DFT results

r2SCAN+rVV10 predicts that HfSiS [P4/nmm] has a volume of 16 A^3/atom. Experiment gives HfSiS (P4/nmm) a volume of 16.52 Å³/atom (diffraction).
r²SCAN gives RuPt3 [P4/nmm, #129] a volume of 15 A^3/atom.
r²SCAN predicts that ZrPd6Zn [P4/mmm, #123] has a volume of 15 A^3/atom.
r²SCAN predicts that ZnGeTeO6 [P312, #149] has a volume of 11 A^3/atom.
r²SCAN gives MgSb [P4/nmm] a volume of 26 A^3/atom.
r2SCAN+U gives Al2VO5 [C2/c, #15] a volume of 9 A^3/atom.
GGA-PBEsol gives Li5Ag [C2/m, #12] a volume of 17 A^3/atom.
r2SCAN+rVV10 predicts that Zn5Te4S [P3m1] has a volume of 26 A^3/atom.
r²SCAN gives Zr3SnO8 [P1, #1] a volume of 12 A^3/atom.
r2SCAN+rVV10 predicts that Sc2SbTe [P6_3/mmc, #194] has a volume of 25 A^3/atom.
r²SCAN gives LaGeBO5 [P3_1, #144] a volume of 12 A^3/atom. As measured, it has a volume of 12.23 Å³/atom (diffraction).
r2SCAN+U predicts that NdCu3Fe4O12 [Im-3] has a volume of 10 A^3/atom. In experiments on it, the volume is 10.06 Å³/atom (100 K, diffraction).
r2SCANh gives Ag2HgGeTe3S [Cm, #8] a volume of 30 A^3/atom.
HSE06 gives Sr2Sc2O5 [Cmce] a volume of 13 A^3/atom.
r²SCAN predicts that TiGeSi [Cmcm, #63] has a volume of 15 A^3/atom.
HSE06 gives Ag3Mo3O9(AsO4) [P-1, #2] a volume of 14 A^3/atom.
r²SCAN gives YPt2In [P6_3/mmc, #194] a volume of 20 A^3/atom.
r2SCAN+rVV10 predicts that Ga5Sb3S3 [Pmm2, #25] has a volume of 26 A^3/atom.
r2SCAN+rVV10 predicts that Sr3Al2As4 [C2/c, #15] has a volume of 27 A^3/atom.
r2SCAN+rVV10 predicts that AuSeO3 [P-1, #2] has a volume of 15 A^3/atom.
r²SCAN predicts that Zr6Ge2O [P4/mnc, #128] has a volume of 19 A^3/atom.
r2SCAN+rVV10 gives H3O2 [C2/c, #15] a volume of 8 A^3/atom.
r2SCAN0 predicts that PrHfF7 [P2_1, #4] has a volume of 17 A^3/atom.
LDA gives ullmannite-type PdSbSe a volume of 20 A^3/atom. Experiment gives it a volume of 21.08 Å³/atom (diffraction).
r2SCAN+U+rVV10 gives MgCr2O4 [Fd-3m] a volume of 10 A^3/atom. Experiment gives it a volume of 10.33 Å³/atom (diffraction).
r²SCAN predicts that CaSn2O5 [Pbam, #55] has a volume of 13 A^3/atom.
r²SCAN gives Li2SnTeO6 [Pnn2, #34] a volume of 11 A^3/atom. As measured, it has a volume of 10.89 Å³/atom (diffraction).
r²SCAN predicts that Sc2OSe2 [Pnma, #62] has a volume of 19 A^3/atom.
rev-vdW-DF2 predicts that ZrHg [P4/mmm] has a volume of 21 A^3/atom. In experiments on ZrHg (P4/mmm), the volume is 20.65 Å³/atom (diffraction).
HSE06 predicts that GaAlTe3 [Cc, #9] has a volume of 32 A^3/atom.
r2SCAN+U predicts that RbLa2Mn2O7 [I4/mmm, #139] has a volume of 13 A^3/atom.
r²SCAN predicts that Co2MnAl [Fm-3m] has a volume of 11 A^3/atom.